Simulation summary

At the r2SCAN+rVV10 level, AuCaSb (P6<sub>3</sub>mc) shows a calculated band gap of 0.00 eV.
At the r2SCAN+D4 level, BiSeBr (Pnma) shows a density of 6.71 g/cm³ and an energy above competing phases of -21 meV/atom. In experiments on BiSeBr (Pnma), the density is 6.94 g/cm³ (298 K, X-ray).
According to DFT (r2SCAN), TaKRb<sub>2</sub>Se<sub>4</sub> (P-1) (no spin) has an energy of formation of -1.33 eV/atom.
According to DFT (r2SCAN), ZrPbO<sub>4</sub> (I4<sub>1</sub>/a) has a volume of 12.2 Å³/atom.
According to r2SCAN+U, Mn3F8 (C2/m) has a density of 3.66 g/cm³ and an energy above competing phases of 29 meV/atom.
At the DFT (PBE) level, Ruddlesden–Popper Cd<sub>2</sub>Cs<sub>3</sub>Cl<sub>7</sub> shows an energy of formation of -1.62 eV/atom.
At the DFT (r2SCAN) level, Pt<sub>5</sub>SiSb (P4/mmm) shows an energy of formation of -0.44 eV/atom.
At the HSEsol level, CdRbAs (Cmcm) shows a calculated least direct gap of 0.29 eV, a density of 4.80 g/cm³ and an energy above competing phases of 39 meV/atom.
At the r2SCAN+rVV10 level, BaCa(CO3)2 (R3m) shows a volume of 13.0 Å³/atom. Experiment gives BaCa(CO3)2 (P21) a volume of 13.45 Å³/atom (diffraction).
According to DFT (r2SCAN), AlScSi (Pnma) has a bulk modulus of 102 GPa.
According to r2SCAN+U, Fe<sub>3</sub>NiO<sub>6</sub> (R3) has an energy of formation of -1.48 eV/atom.
At the DFT (r2SCAN) level, CeNiGe (P63/mmc) (remark: the magnetic order is undecided) shows a net moment of 0.00 μB/atom.
At the DFT (r2SCAN) level, AuK<sub>5</sub>O<sub>2</sub>I<sub>2</sub> (Pbam) shows a net moment of 0.00 μB/atom.
At the DFT (PBE) level, Al<sub>2</sub>PbO<sub>4</sub> (P6<sub>3</sub>) shows a density of 4.94 g/cm³, an energy above competing phases of 27 meV/atom and a cohesive energy of 5.63 eV/atom. In experiments on Al2PbO4 (P21), the density is 5640 kg/m³.
According to hybrid DFT (HSE06), Ba2HfTiO6 (Fm-3m) has a calculated band gap of 3.99 eV. Experimentally, BaHf0.5Ti0.5O3 (alloy, amorphous) has an optical gap of 4.6 eV (film, direct allowed transition fit, spectroscopic ellipsometry).
At the DFT (r2SCAN) level, Ga<sub>6</sub>Fe<sub>4</sub>V<sub>2</sub>Gd (Immm) shows a net moment of 0.19 μB/atom.
According to r2SCAN+rVV10, Be<sub>2</sub>BaN<sub>2</sub> (Pmc2<sub>1</sub>) has an energy of formation of -0.91 eV/atom.
At the DFT (r2SCAN) level, cubic CdO<sub>2</sub> (Pa-3) shows a net moment of 0.00 μB/atom.
At the DFT (r2SCAN) level, HfU<sub>3</sub>N<sub>4</sub> (I4/mmm) (remark: the magnetic order is undecided) shows a largest atomic moment of 1.35 μB, a magnetisation of 0.45 T, a size of the spin polarisation at Fermi level of 45 % and a lead of parallel spins over the best other order of 2 meV per magnetic atom.
According to DFT (r2SCAN), NiMoB (Pnma) has a shear modulus of 164 GPa and a Young's modulus of 417 GPa.
At the r2SCAN+rVV10 level, Sn<sub>2</sub>Cs<sub>2</sub>S<sub>5</sub> (R3) shows a calculated least direct gap of 2.36 eV.
According to DFT (PBE), SnNiMg<sub>2</sub> (P6<sub>3</sub>/mmc) has a volume of 20.0 Å³/atom.
At the DFT (r2SCAN) level, NaCl-type CsH shows a density of 3.42 g/cm³, an energy above competing phases of -69 meV/atom and a cohesive energy of 1.77 eV/atom. Experimentally, it has a density of 3.4 g/cm³ (B1) and a cohesive energy of 82.7 kcal/mol (298 K).
At the DFT (r2SCAN) level, AgYSe2 (P212121) shows a net moment of 0.00 μB/atom.